At the r2SCAN meta-GGA level, BaLa2N6 (I4/mmm) shows a volume of 15.7 Å3/atom.

At the r2SCAN+rVV10 level, Ti3MoC3 (Cmcm) shows a volume of 11.2 Å3/atom.

At the r2SCAN+U level, TlBiNiMnO6 (P-1) shows a volume of 11.3 Å3/atom.

At the r2SCAN+U level, Cu2InMoO4 (R-3m) shows a volume of 13.4 Å3/atom.

According to r2SCAN meta-GGA, Cu2Mg2Hg3CdGa2Te10 (C2) has a volume of 31.7 Å3/atom.

At the r2SCAN meta-GGA level, Mg3Cd5SbN (P3m1) shows a volume of 19.1 Å3/atom.

According to r2SCAN meta-GGA, KMnCrO4F (Pna2_1) has a volume of 15.5 Å3/atom.

According to r2SCAN meta-GGA, Sr3Pt3P8 (I-43m) has a volume of 20.9 Å3/atom.

At the r2SCAN meta-GGA level, LiLa2O2(AsO4) (P2/c) shows a volume of 14.0 Å3/atom.

At the r2SCAN meta-GGA level, Li2SnWN4 (Pmn21) shows a volume of 12.8 Å3/atom.

According to r2SCAN meta-GGA, ordered Hg0.25Zn0.75Sb2 (P2_1) has a volume of 32.2 Å3/atom.

According to DFT (PBEsol), Nb9AuIn (R3m) has a volume of 17.7 Å3/atom.

According to r2SCAN meta-GGA, KSbSe2 (C2/c) has a volume of 33.5 Å3/atom. As measured, KSbSe2 (P-1) has a volume of 30.48 Å³/atom (diffraction).

At the r2SCAN meta-GGA level, SiSe2 (silicon diselenide) (I-42d) shows a volume of 26.4 Å3/atom. In experiments on SiSe2 (Ibam), the volume is 28.25 Å³/atom (diffraction).

According to r2SCAN+rVV10, AlNOF4 (P21) has a volume of 11.1 Å3/atom.

At the r2SCAN meta-GGA level, BaY2Si2O8 (P3) shows a volume of 14.9 Å3/atom.

At the r2SCAN meta-GGA level, Sr2Ca2As2O (I4/mmm) shows a volume of 24.6 Å3/atom.

At the r2SCAN+rVV10 level, ZrN (zirconium nitride) (R-3m) shows a volume of 12.0 Å3/atom. When ZrN (Fm-3m) is measured, the volume is 11.99 Å³/atom (diffraction).

At the r2SCAN meta-GGA level, Zr6S (F222) shows a volume of 21.7 Å3/atom.

At the r2SCAN meta-GGA level, Sn2Ge3SiO12 (Cmm2) shows a volume of 9.9 Å3/atom.

At the r2SCAN+rVV10 level, LiGa2AsSe2 (I-4m2) shows a volume of 22.7 Å3/atom.

According to r2SCAN meta-GGA, YCo2B2 (Fddd) has a volume of 11.9 Å3/atom. In the lab, YCo2B2 (I4/mmm) shows a volume of 11.84 Å³/atom (diffraction).

At the r2SCAN meta-GGA level, RbSrSb (P4/nmm) shows a volume of 46.1 Å3/atom.

According to DFT (PBEsol), Ra3Bi4O12 (P4/mmm) has a volume of 16.9 Å3/atom.